DFT results

SnRh3 (Pm-3m)
functional: LDA (VWN)
density of states within about 0.2 eV of the Fermi level: 1.116 states/eV per atom
mean Fermi velocity: 3.103 10⁵ m/s

CrMo3Ru2 (R-3m), -2.4% biaxial strain in the (11-20) plane
functional: HISS
density of states within about 0.2 eV of the Fermi level: 0.465 states/eV per atom
energy relative to the unstrained cell: 26.52 meV/atom
mean in-plane stress, positive in tension: -12.83 GPa

dilithium peroxide (P4_2/mmc)
functional: DFT-r2SCAN
density of states within about 0.2 eV of the Fermi level: 0.140 states/eV per atom
Drude plasma energy (mean over directions): 5.989 eV
Drude plasma energy (along c): 10.24 eV
resistivity times mean free path, ρλ (mean over directions): 13.58 10⁻¹⁶ Ω m²
resistivity times mean free path, ρλ (in the basal plane): 55.87 10⁻¹⁶ Ω m²
resistivity times mean free path, ρλ (along c): 5.404 10⁻¹⁶ Ω m²

PdAgO2 (Pmmm), +2% biaxial strain in the (001) plane
functional: DFT-r2SCAN
density of states within about 0.2 eV of the Fermi level: 0.374 states/eV per atom
mean Fermi velocity: 3.501 10⁵ m/s
energy relative to the unstrained cell: 5.258 meV/atom
mean in-plane stress, positive in tension: 3.118 GPa

Ta2Ti2GeSi (P4mm), on the lattice of Zr2Ti2GeSi
functional: DFT-r2SCAN
density of states within about 0.2 eV of the Fermi level: 0.730 states/eV per atom

CuMnSe2 (P-4m2)
functional: r2SCAN+rVV10
density of states within about 0.2 eV of the Fermi level: 0.404 states/eV per atom
mean Fermi velocity: 3.969 10⁵ m/s
spin polarisation near the Fermi level: 100 %
shear modulus (Hill average): 14.56 GPa
Young's modulus (Hill average): 37.55 GPa
elastic constant C11: 66.97 GPa

GaNi2Y2 (Immm), ε_biax = +1.5% in the (001) plane
functional: r2SCAN+rVV10
density of states within about 0.2 eV of the Fermi level: 0.615 states/eV per atom
energy relative to the unstrained cell: 4.035 meV/atom
mean in-plane stress, positive in tension: 2.312 GPa

TaAl (Cmcm)
functional: DFT-HSE06
density of states within about 0.2 eV of the Fermi level: 0.329 states/eV per atom
mean Fermi velocity: 6.508 10⁵ m/s

AgIrRu2 (Pmmm)
functional: DFT-PBEsol
density of states within about 0.2 eV of the Fermi level: 1.127 states/eV per atom
mean Fermi velocity: 3.518 10⁵ m/s
shear modulus (Hill average): 133.4 GPa
Young's modulus (Hill average): 338.8 GPa
Poisson's ratio (Hill average): 0.270
longitudinal speed of sound in a polycrystal: 5.389 km/s

zirconium nickel stannide (P6_3mc), using the ZrPdSn cell parameters
functional: DFT-r2SCAN
density of states within about 0.2 eV of the Fermi level: 0.204 states/eV per atom

Ir3ZnGa2 (P4/mmm)
functional: DFT-HSE06
density of states within about 0.2 eV of the Fermi level: 0.143 states/eV per atom

WTaSe3Te (P3m1), ε_biax = +1.5% in the (0001) plane
functional: rev-vdW-DF2
density of states within about 0.2 eV of the Fermi level: 0.514 states/eV per atom

ScCo2Sn (Fm-3m)
functional: DFT (LDA)
density of states within about 0.2 eV of the Fermi level: 0.468 states/eV per atom
mean Fermi velocity: 3.556 10⁵ m/s
spin polarisation near the Fermi level: 56.67 %
largest spin moment on one atom: 0.588 μB
experiment: ordered moment = 0.55 μB (for Co, magnetization at 5 K)

delafossite CoPdO2 (R-3m), external pressure of 5 GPa
functional: DFT-r2SCAN
density of states within about 0.2 eV of the Fermi level: 0.116 states/eV per atom
Drude plasma energy (mean over directions): 3.868 eV
Drude plasma energy (in the basal plane): 4.734 eV
resistivity times mean free path, ρλ (mean over directions): 22.97 10⁻¹⁶ Ω m²
resistivity times mean free path, ρλ (in the basal plane): 15.34 10⁻¹⁶ Ω m²
experiment: CoPdO2 (R-3m) at ambient pressure: plasma energy = 0.285 eV (single crystal, along c, 295 K, polarized reflectance), plasma energy = 4.09 eV (single crystal, in the basal plane, Drude fit to the optical conductivity)

Cu3AuZn4 (P4/mmm), on the lattice of Pt3AuZn4
functional: DFT-PBEsol
density of states within about 0.2 eV of the Fermi level: 0.281 states/eV per atom

SiIn (Amm2)
functional: r2SCAN-L
remark: doubtful
density of states within about 0.2 eV of the Fermi level: 0.410 states/eV per atom

CuCo4Y5 (P4/mmm)
functional: DFT-PBEsol
density of states within about 0.2 eV of the Fermi level: 0.631 states/eV per atom
spin polarisation near the Fermi level: 2.72 %
shear modulus (Hill average): 42.43 GPa
Young's modulus (Hill average): 110.1 GPa
elastic constant C11: 160.9 GPa
elastic constant C12: 46.76 GPa

HfGeAs (P4/nmm)
functional: HISS+SOC
density of states within about 0.2 eV of the Fermi level: 0.268 states/eV per atom

Zr2Ru (P-3m1), on the lattice of Ta2Ru
functional: HSE12
density of states within about 0.2 eV of the Fermi level: 0.815 states/eV per atom

Si5C (I-4m2), ε_biax = +2.25% in the (001) plane
functional: WC
density of states within about 0.2 eV of the Fermi level: 0.044 states/eV per atom

NbMoPd (P4/nmm)
functional: rMS-RPBEl
density of states within about 0.2 eV of the Fermi level: 0.646 states/eV per atom

WNi2 (Immm), on the lattice of WPt2
functional: DFT-PBEsol
density of states within about 0.2 eV of the Fermi level: 0.819 states/eV per atom
mean Fermi velocity: 3.357 10⁵ m/s

Ni4PdCo (Cmmm), ε_biax = +0.75% in the (001) plane
functional: DFT-r2SCAN
density of states within about 0.2 eV of the Fermi level: 1.051 states/eV per atom
spin polarisation near the Fermi level: -71.47 %
largest spin moment on one atom: 2.104 μB
energy relative to the unstrained cell: 0.002 meV/atom
mean in-plane stress, positive in tension: 0.003 GPa

Rb2TaCl6 (Fm-3m)
functional: v2-sregTM
density of states within about 0.2 eV of the Fermi level: 1.091 states/eV per atom